Computed values

Crystal, Symmetry, Case, Functional, Remark, Computed band gap Eg [eV], experimental value
HfNb2O6, C222, -, DFT-HSE06, -, 0.00, -
M'-YTaO4, P2/c, -1.2% biaxial strain in the (001) plane, DFT-PBEsol, -, 3.98, "unstrained YTaO4 (P2/c): band gap = 5.1 eV (powder, absorption edge and luminescence excitation)"
InMo3Se3, P6_3/m, "(0001) biaxial strain, ε = -1%", DFT-PBE, -, 0.00, "unstrained InMo3Se3 (P63/m): band gap = 0 eV (a metal, no gap)"
Ge3N8Si3, C2, "(010) biaxial strain, ε = -2%", DFT-PBEsol, -, 3.04, -
Ga2SeTe, R3m, "(0001) in-plane biaxial strain of -1.5%, no out-of-plane cell relaxation", HSE06@PBE, "doubtful: the step to a band edge, which was taken from another method's bands, may not hold here", 0.86, "GaTe0.5Se0.5 (alloy, monoclinic, C2/m): band gap = 1.8 eV (nanostructure, photoluminescence)"
Ga-II, I-43d, -, DFT (LDA), -, 0.00, "Ga (phase not stated): band gap = 0 eV (a metal, no gap)"
SnSi4Ge5, I-4m2, -, DFT-HSE06, -, 0.83, -
NbPt2Te6, C2/m, -, vdW-DF-cx, -, 0.00, -
CO6Si2, C2, "ε_[010] = -2.4%, uniaxial", GW (G0W0 from PBE), -, 9.48, -
3R-MoS2, R3m, -, GW (G0W0 from PBEsol), -, 1.13, -
CoAuSn8, C222, "-3% uniaxial strain along [100], other dimensions held", DFT-PBEsol, -, 0.00, -
CsS2, I4/mmm, -, DFT-PBE, -, 0.00, -
As2Ga3P, Imm2, -, GW (G0W0 from PBE), -, 1.79, -
Pt3Zn3Sb2, Pmm2, at 8 GPa, DFT-r2SCAN, -, 0.00, -
In3AlAs4, Pm, -, DFT-PBEsol, -, 0.00, -
AlGaIn2P4, P-42m, -, B3LYP, -, 2.38, "Al0.25Ga0.25In0.5P (alloy, F-43m): band gap = 2.25 eV (disordered alloy, at direct-indirect crossover composition)"